Cd4Ag5Mg in P4/mmm
functional: PBEsol
lattice constant a: 3.361 Å
lattice constant c: 15.97 Å

Al5GaP6 in C222, neutral antisite Al on the P sublattice (next to 3 Al and 1 Ga), 24-atom cell
functional: PBE
remark: doubtful: the moment doesn't fit the electron count, so bands are partly filled on this k-mesh
net spin moment of the cell: 0.580 μB
largest spin moment on one atom: 0.051 μB

marcasite-type osmium diphosphide(010), 17.7 Å film
functional: HSE06
calculated smallest direct gap: 1.307 eV

orthorhombic tridymite (silicon dioxide) in C2221
functional: PBE
lattice constant a: 5.046 Å
lattice constant b: 8.923 Å
lattice constant c: 8.381 Å
density: 2.115 g/cm³
mean distance to the nearest neighbour: 1.620 Å
shortest distance between two atoms: 1.616 Å
measured: a = 5.034, b = 8.755, c = 8.212 Å (diffraction, on the paper's own axes), density 2.26 g/cm³ (α-tridymite)

Cu (copper), substitutional Pd atom, 1 in 27
functional: LDA
remark: doubtful
density of states within about 0.4 eV of the Fermi level: 0.270 states/eV per atom

TiSi (titanium monosilicide) in Cmmm, (010) facet, 4.1 Å film
functional: PBE
density of states within about 0.2 eV of the Fermi level: 0.506 states/eV per atom

Al2Co(001) in I4/mmm, 12.4 Å film
functional: PBE
work function: 3.09 eV

Zr10SiAsSb6 in P-31m
functional: LDA
density: 8.031 g/cm³
mean distance to the nearest neighbour: 2.791 Å
lattice constant a: 8.503 Å
lattice constant c: 5.766 Å
mean distance from Si to its 8 nearest neighbours: 2.709 Å
mean distance from As to its 8 nearest neighbours: 2.718 Å

anatase-type zirconium oxide
functional: PBEsol
volume: 14.2 Å³ per atom
measured: ZrO2 (P21/c): volume 11.70 Å³/atom (diffraction)

Hf2Si3C5 in P3m1, N substituting for C (site 5 of 5), 1 in 15
functional: PET-OMat-S (machine-learned potential)
substitution energy: -1.31 eV

cubic GaMo4S8
functional: LDA
largest spin moment on one atom: 0.019 μB

TaVNb4N6 in P-62m
functional: r2SCAN
volume: 10.5 Å³ per atom

rutile MgF2 in P42/mnm, (110) surface, 13.1 Å film
functional: PBE0
electron affinity: 1.98 eV

LaYGeO5 in Pc
functional: SCAN
calculated widest gap near the Fermi level: 4.569 eV
calculated gap between filled and empty levels: 4.569 eV

TaTiO4(100) in I-4m2, 3.9 Å film
functional: PBE
work function: 3.89 eV

B6N3As2P in P31m
functional: PBE
lattice constant a: 5.148 Å
lattice constant c: 4.979 Å
density: 4.180 g/cm³
mean distance to the nearest neighbour: 1.721 Å
shortest distance between two atoms: 1.591 Å

Al2CuNi in P4/mmm
functional: LDA
density of states within about 0.4 eV of the Fermi level: 0.231 states/eV per atom

cubic cesium tin(IV) bromide(111), 6.2 Å film
functional: PBEsol
ionization potential: 6.31 eV

Hg2ZnTe3 in P1, Bi substituting for Te (site 5 of 6), 1 in 12
functional: r2SCAN
lattice constant a: 4.467 Å
lattice constant b: 7.946 Å
lattice constant c: 12.03 Å
mean distance from the doped site to its 4 nearest neighbours: 2.782 Å
change in volume per atom: 0.257 %

In2Ge2O7 (indium digermanate) in Fd-3m, neutral antisite In on the Ge sublattice, 44-atom cell
functional: PBEsol
mean outward shift of the defect site's first shell of neighbours: 0.199 Å
largest shift of a host atom: 0.260 Å

SnF4 (tin tetrafluoride) in I4/mmm, atomically thin sheet, 4 layers
functional: HSE06@PBE
calculated band gap: 5.83 eV

zircon-type scandium orthoarsenate in I41/amd
functional: PBEsol
highest zone-centre vibration of the computed cell: 884.1 cm⁻¹

AlGaAs2(100) in Pmn21, 8.1 Å film
functional: HSE06@PBE
calculated band gap: 1.75 eV

zinc blende iron mononitride, Co substitutional on Fe, 1 in 16
functional: PBE
remark: doubtful
density of states within about 0.4 eV of the Fermi level: 0.619 states/eV per atom

PtIr in R-3m, neutral missing Ir atom, 32-atom cell
functional: LDA
mean outward shift of the defect site's first shell of neighbours: -0.024 Å
largest shift of a host atom: 0.074 Å

GeSi3(11-20) in R3m, 3.9 Å film, hydrogen-capped
functional: HSE06@PBE
calculated band gap: 2.84 eV

Nb4C3N in P-6m2, W substitutional on Nb (next to 6 C), 25% W
functional: PBE
density of states within about 0.4 eV of the Fermi level: 0.533 states/eV per atom

Mo2SSe3 in P3m1, neutral missing S atom, 24-atom cell
functional: PBE0
calculated widest gap near the Fermi level: 1.148 eV
calculated gap between filled and empty levels: 1.148 eV

VTiSi2(100) in Immm, 3.4 Å film
functional: PBEsol
surface energy: 2.08 J/m²

SnHfO4 in P21/m
functional: HSE06@PBE
calculated band gap: 4.38 eV

GaAl3In4P6As2 in Pm
functional: PBE
mean electron effective mass: 0.07 electron masses

In2ClBr in Amm2, atomically thin sheet, 1 layer
functional: rev-vdW-DF2
mean electron effective mass: 0.34 electron masses